First-principles data

lanthanum ytterbium titanium oxide (LaYbTi₂O₆) (P4/mmm) by DFT (PBE) => mass density 7.023 g/cm^3, mean nearest-neighbour distance 2.105 Å, a 3.905 Å, c 7.808 Å, avg. NN distance at the Yb site (12 neighbors) 2.767 Å
Mn-Rh-Ni-Al compound MnRh₂NiAl₄ (Cmmm) by DFT (PBEsol) => mass density 7.008 g/cm^3, mean nearest-neighbour distance 2.514 Å, a 5.807 Å, unit-cell edge length b 11.75 Å, c 5.935 Å, avg. NN distance at the Rh site (8 neighbors) 2.561 Å
hexagonal GeSb₂Te₄ by rev-vdW-DF2 => mass density 6.307 g/cm^3, mean nearest-neighbour distance 3.008 Å, a 4.286 Å, c 41.04 Å, avg. NN distance at the Ge site (6 neighbors) 2.997 Å [lab value: density = 6.467 g/cm³ (stable, layered, calculated from lattice parameters), a = 4.25, c = 41 Å (trigonal)]
GeSiO4 (Ima2), at 6 GPa by DFT (PBE) => mass density 2.979 g/cm^3, mean nearest-neighbour distance 1.651 Å, shortest center-to-vertex distance in the Ge coordination polyhedron 1.715 Å, distance from germanium to the furthest atom in its first coordination sphere 1.738 Å, change in cell volume -26.95 %
Li-Tl-Pb compound Li₂TlPb (Fm3̄m) by DFT (PBE) => mass density 8.064 g/cm^3, mean nearest-neighbour distance 3.053 Å, a 7.050 Å, avg. NN distance at the Tl site (8 neighbors) 3.053 Å
strontium titanium iron oxide (Sr₂TiFeO₆) (Fm3̄m), uniaxial [110] strain of +3% by r2SCAN meta-GGA => mass density 5.291 g/cm^3, mean nearest-neighbour distance 2.078 Å, shortest center-to-vertex distance in the O coordination polyhedron 1.853 Å, distance from oxygen to the furthest atom in its first coordination sphere 1.976 Å, mean ε_trans 0.308 %
lanthanum aluminum oxide (LaAlO₃) (Cm) by DFT (PBE) => mass density 4.853 g/cm^3, mean nearest-neighbour distance 1.902 Å, a 12.06 Å, unit-cell edge length b 4.013 Å, c 6.833 Å, lattice angle β of the conventional cell 117.7 deg [lab value: LaAlO3 (rhombohedral perovskite, R-3c): density = 6.51 g/cm³]
In3AlP4 (P-43m), -2.4% biaxial strain in the (001) plane by r2SCAN meta-GGA => mass density 4.331 g/cm^3, mean nearest-neighbour distance 2.434 Å, shortest center-to-vertex distance in the P coordination polyhedron 2.376 Å, distance from phosphorus to the furthest atom in its first coordination sphere 2.532 Å, lattice strain perpendicular to the (001) planes 2.507 %
L12 LuAl₃ by DFT (PBE) => mass density 5.716 g/cm^3, mean nearest-neighbour distance 2.973 Å, a 4.205 Å, avg. NN distance at the Al site (12 neighbors) 2.973 Å [lab value: a = 4.186 Å]
ordered TiS₁.₅Te₀.₅ (P3m1) by PBE+D3(BJ) => mass density 4.426 g/cm^3, mean nearest-neighbour distance 2.481 Å, a 3.364 Å, c 12.23 Å, avg. NN distance at the Ti site (6 neighbors) 2.520 Å
lithium lanthanum copper germanide (LiLaCu₄Ge₄) (P4mm) by DFT (PBEsol) => mass density 6.754 g/cm^3, mean nearest-neighbour distance 2.530 Å, a 4.127 Å, c 9.970 Å, average distance from the Cu site to its first coordination shell 2.435 Å
MgSnS2 (P4mm) by rev-vdW-DF2 => mass density 3.518 g/cm^3, mean nearest-neighbour distance 2.552 Å, a 4.908 Å, c 4.060 Å, avg. NN distance at the S site (4 neighbors) 2.634 Å